DFT results

15R-ZnS [R3m], +0.5% uniaxial strain along [1-100] / Stillinger-Weber (force field) / volume 20 Å3/atom [experiment: unstrained ZnS (15-layer polytype, R3m): volume = 19.85 Å³/atom (diffraction)]
β-VAg₃O₄ / r²SCAN+SOC / calculated smallest valence-to-conduction band gap at the same k-point 1.091 eV
PbSi₇ [Pm] / r²SCAN / E_f 0.2 eV per atom
Nb₂Ta₂CN₃ [P-6m2] / SevenNet-l3i5 (machine-learned potential) (remark: without LO-TO splitting) / highest optical phonon frequency at Γ 601 cm-1
ReWSe₄, nanosheet, +2.4% biaxial strain in its plane / LDA / near-Fermi-level density of states (DOS, window half-width ≈ 0.2 eV) 0.388 states/eV per atom
GaCu₂ScO₄ [P-3m1], on the lattice of ScCu2InO4 / GW (G0W0 from PBE) / calculated bandgap energy 1.3 eV
AuRbSe [Cmcm] / PET-OMat-S (machine-learned potential) (remark: doubtful: it relaxed to a cell whose proportions differ from the given one's by over 8%) / volume 36 Å3/atom [experiment: volume = 31.76 Å³/atom (diffraction)]
Al₃Ni₃Zr₂Hf [Amm2], +2.25% biaxial strain in the (001) plane / GGA-PBE / near-Fermi-level density of states (DOS, window half-width ≈ 0.2 eV) 0.494 states/eV per atom
TaNbO5 [P21/m], +1.6% biaxial strain in the (001) plane, other dimensions held / GGA-PBEsol / CBM effective mass 0.66 m_e
sillimanite (Al₂SiO₅) [Pnma] / GGA-PBEsol / E_f -3.0 eV per atom [experiment: formation enthalpy = -2587.8 kJ/mol (sillimanite, 298 K)]
Sc₃YLu₂O₉ [P3m1] / MACE-MPA-0 (machine-learned potential) / volume 12 Å3/atom
Co₃NiSi₄ [R3] / GGA-PBE / volume 11 Å3/atom
AlB₂N₃ [P-6m2] / LDA (remark: doubtful: it includes the strain energy of another functional's geometry) / E_f -0.8 eV per atom
Ba3ZrSn2O9 [P4/mmm] / GGA-PBEsol / frequency of the lowest Γ-point optical mode (negative values denote imaginary frequencies) 74.77 cm-1
PbSn₂In₃Li₂ [Pmmm] / GGA-PBE / a 4.534 Å / unit-cell parameter b 4.716 Å / c lattice constant 9.410 Å / mass density 6.627 g/cm³ / mean distance to the closest neighbouring atom 3.237 Å / shortest Pb–neighbor distance in the first coordination shell 3.271 Å
Au₂BrI [Amm2] / PBE+D3(BJ) / d_max from I to its first coordination shell 2.678 Å